{"compound": "ordered Hf0.5Zr0.5N", "space_group": "Pmma, No. 51", "system": "oxygen dopant on a nitrogen site (O_N) (next to 4 Hf and 2 Zr), 1 out of 16", "method": "r2SCAN", "density of states within about 0.4 eV of the Fermi level [states/eV per atom]": 0.240}
{"compound": "CNTaW", "space_group": "Pmm2, No. 25", "system": "neutral nitrogen vacancy (V_N), calculated in a cell of 32 atoms", "method": "r2SCAN", "remark": "doubtful", "density of states within about 0.4 eV of the Fermi level [states/eV per atom]": 0.144}
{"compound": "AcH2", "space_group": "Fm-3m, No. 225", "method": "optB88-vdW", "density of states within about 0.4 eV of the Fermi level [states/eV per atom]": 0.296}
{"compound": "Hf4CN2", "space_group": "I4/mmm", "system": "neutral C vacancy, 35-atom cell", "method": "LDA", "density of states within about 0.4 eV of the Fermi level [states/eV per atom]": 0.462}
{"compound": "Co3NiSi8", "space_group": "Pm-3m, No. 221", "system": "tin dopant on a silicon site (Sn_Si), 1 out of 16", "method": "LDA", "density of states within about 0.4 eV of the Fermi level [states/eV per atom]": 0.256}
{"compound": "K", "space_group": "Im-3m, No. 229", "system": "substitutional strontium atom (Sr_K), 1 out of 32", "method": "PBE+D3(BJ)", "density of states within about 0.4 eV of the Fermi level [states/eV per atom]": 0.807}
{"compound": "Al3GePd3Pt", "space_group": "R3, No. 146", "method": "PBE", "density of states within about 0.4 eV of the Fermi level [states/eV per atom]": 0.224}
{"compound": "CNNbW", "space_group": "P3m1, No. 156", "system": "tantalum dopant on a niobium site (Ta_Nb), doped with 11.1% tantalum", "method": "rev-vdW-DF2", "density of states within about 0.4 eV of the Fermi level [states/eV per atom]": 0.250}
{"compound": "C4NbTa2Ti", "space_group": "P2/m, No. 10", "method": "LDA", "density of states within about 0.4 eV of the Fermi level [states/eV per atom]": 0.327}
{"compound": "ordered TiGe0.5Si1.5", "space_group": "C2, No. 5", "method": "r2SCAN", "density of states within about 0.4 eV of the Fermi level [states/eV per atom]": 0.331}
{"compound": "CuLiS8Zr4", "space_group": "I-4m2, No. 119", "method": "GFN1-xTB (tight binding)", "density of states within about 0.4 eV of the Fermi level [states/eV per atom]": 0.826}
{"compound": "ordered Ta0.5Nb0.5Ru", "space_group": "P4/mmm, No. 123", "system": "hafnium dopant on a tantalum site (Hf_Ta), 1 out of 8", "method": "PBE", "density of states within about 0.4 eV of the Fermi level [states/eV per atom]": 0.849}
{"compound": "S4TaW", "space_group": "P-6m2, No. 187", "system": "+1% biaxial strain in the (0001) plane", "method": "PBE", "remark": "doubtful: the average over energy may be far from the value at the Fermi level itself, and can even change the other way", "density of states within about 0.4 eV of the Fermi level [states/eV per atom]": 0.330}
{"compound": "Ga4Mn", "space_group": "Im-3m, No. 229", "method": "PBE", "density of states within about 0.4 eV of the Fermi level [states/eV per atom]": 0.349, "largest spin moment on one atom [μB]": 1.212, "measured": "ordered moment = 0.8 μB (cubic PtHg4 type, for Mn, 1.5 K, neutron powder diffraction)"}
{"compound": "MoSSe3Ta", "space_group": "P3m1, No. 156", "system": "arsenic dopant on a selenium site (As_Se) (site 2 of 3), doped with 16.7% arsenic and biaxially strained by +1% in the (0001) plane", "method": "PBE+SOC", "density of states within about 0.4 eV of the Fermi level [states/eV per atom]": 0.464}
{"compound": "C4HfMoTi2", "space_group": "P2/m, No. 10", "system": "neutral hafnium antisite on the molybdenum site (Hf_Mo), calculated in a cell of 32 atoms", "method": "PBEsol", "density of states within about 0.4 eV of the Fermi level [states/eV per atom]": 0.319}